Simulation summary

crystal; space group; case; theory; remark; result; expt.
WTiCSi; R3m; -; GGA-PBEsol; -; ΔH_f -0.41 eV atom⁻¹; -
In8Te3Se3S2; P3m1; -; PBE+D3(BJ); -; ΔH_f -0.41 eV atom⁻¹; -
BaTaO3; Pm-3m; +3% biaxial strain in the (111) plane; PET-OMAD-S (machine-learned potential); -; minimum optical phonon frequency ω_min at the Γ point (imaginary modes negative) 85.68 1/cm; -
GeSSe; -; isolated sheet, -2.4% uniaxial strain in its plane, at right angles to a shortest lattice vector; PW91; doubtful; electron work function 5.53 eV; -
InAl3Sb4; R3m; -; GGA-PBEsol; -; theoretical VBM–CBM gap 0.52 eV; -
ScYAl2O6; R3; -; SevenNet-0 (machine-learned potential); -; average volume per atom 10.3 Å3/atom; -
PtPdNi2; Cm; spins ferromagnetic; GGA-PBEsol; -; total magnetic moment per atom 0.55 μ_B/atom; -
B4AlNP4; R3m; -; SevenNet-0 (machine-learned potential); -; ΔH_f -0.54 eV atom⁻¹; -
MnP-type FeAs; -; -; vdW-DF-cx; doubtful; average DOS within approximately ±0.2 eV of the Fermi level 0.344 states/eV per atom; -
β-NaS; -; -; GGA-PBE; doubtful; "average electronic part of the relative permittivity 4.067; n_∞ (orientational average) 2.017"; -
Mg2CdZnO4; P4/mmm; -; WC; -; average volume per atom 10.6 Å3/atom; -
Hg5S2Se2Te; C222; -; GGA-PBE; -; average volume per atom 30.6 Å3/atom; -
ThAl2; P6/mmm; -; r2SCAN+rVV10; -; "average DOS within approximately ±0.2 eV of the Fermi level 0.200 states/eV per atom; mean magnitude of the group velocity on the Fermi surface 4.471 10⁵ m/s"; -
inverse spinel CuCo2O4; Imma; -; PBE+U; -; ΔH_f -1.19 eV atom⁻¹; -
GaAlAs2; P3m1; +1.5% biaxial strain in the (0001) plane; GGA-PBEsol; -; "a 4.071 Å; c 19.67 Å; crystallographic density D_x 4.351 g/cm^3; mean distance to the closest neighbouring atom 2.475 Å; shortest As–neighbor distance in the first coordination shell 2.474 Å; relative change in the (0001) interplanar spacing -0.663 %"; -
Hg2PbP2; P-4m2; at 3 GPa; AM05; -; average DOS within approximately ±0.2 eV of the Fermi level 0.417 states/eV per atom; -
As2Sb2SeS3Te2; -; isolated sheet; HSE; -; theoretical direct gap E_g,dir 1.605 eV; -
RuCo; P3m1; +0.8% uniaxial strain along [0001]; GGA-PBEsol; -; mean transverse strain ε_trans -0.178 %; -
AlP; -; sheet; GGA-PBE; -; E_vac − E_VBM 5.35 eV; -
cubic BaTiO3; Pm-3m; -; DFT-LDA; doubtful; hole effective mass (harmonic mean over directions) 1.087 m0; -
NaNbO3; R3m; -; MACE-MPA-0 (machine-learned potential); -; average volume per atom 13.1 Å3/atom; NaNbO3 (Pbcm): volume 11.89 Å³/atom (diffraction)
MgZr3; Pm-3m; -; GGA-PBEsol; -; "crystallographic density D_x 5.731 g/cm^3; mean distance to the closest neighbouring atom 3.125 Å; a 4.420 Å; mean distance between the zirconium site and the 12 closest atoms 3.125 Å"; -
Ga2SbBN4; P-6m2; on the lattice of Ga2AlBN4; rev-vdW-DF2; -; average DOS within approximately ±0.2 eV of the Fermi level 0.210 states/eV per atom; -
YAgO2; P6_3/mmc; +2.4% biaxial strain in the (0001) plane; GLLB-SC; -; theoretical direct gap E_g,dir 4.572 eV; -
CdI2-type RhTe2; -; -; RPBE; -; average volume per atom 26.2 Å3/atom; RhTe2 (Pa-3): volume 22.27 Å³/atom (diffraction)
Ba2HgFeS4; P4/mmm; -; GGA-PBEsol; -; total magnetic moment per atom 0.40 μ_B/atom; -
SnC; P6_3/mmc; -; PET-OMAD-S+D3(BJ) (machine-learned potential); -; average volume per atom 20.8 Å3/atom; -
FeCoNi2; Pmm2; +0.5% uniaxial strain along [001]; GGA-PBE; -; "average DOS within approximately ±0.2 eV of the Fermi level 1.027 states/eV per atom; mean magnitude of the group velocity on the Fermi surface 2.631 10⁵ m/s; near-E_F spin polarization -70.37 %; largest single-site spin moment (m_max) 2.783 μ_B; E_strained − E_unstrained 0.183 meV atom⁻¹; axial stress under uniaxial loading (tensile positive) 1.114 GPa"; -
BeSO4; F-43m; -; MACE-MPA-0 (machine-learned potential); -; minimum optical phonon frequency ω_min at the Γ point (imaginary modes negative) -160.6 1/cm; -
CdTe; -; -2.4% biaxial strain in the (001) plane; PET-OMAD-S (machine-learned potential); -; average volume per atom 33.7 Å3/atom; unstrained CdTe (F-43m): volume 34.01 Å³/atom (diffraction)
Pd2Ni2GeSi; P-6m2; -; DFT-LDA; doubtful: it includes the strain energy of another functional's geometry; ΔH_f -0.44 eV atom⁻¹; -
YV3O6; R3; -; GGA-PBE; -; ΔH_f -2.52 eV atom⁻¹; -